At the AM05 level, Zr₄PtGa (101) (P4/mcc) (4.2 Å film) shows an electron work function of 3.25 eV.
According to DFT-LDA, V₅S₈ (C2/m) has an electronic DOS in a window of about ±0.4 eV centered on the Fermi energy of 0.674 states/eV per atom, a spin polarization near the Fermi level of 18.04 % and a maximum atom-resolved spin moment of 1.415 Bohr magnetons. In experiments on it, the ordered moment is 1.5 μB (for V, neutron diffraction).
At the HSE06 hybrid DFT level, Y2SbTe (R-3m) (remark: doubtful: it includes the strain energy of another functional's geometry) shows a formation energy per atom of -1.51 eV/atom.
According to r2SCAN+D3(BJ), VSe₂ (Cmce) has a maximum atom-resolved spin moment of 1.102 Bohr magnetons.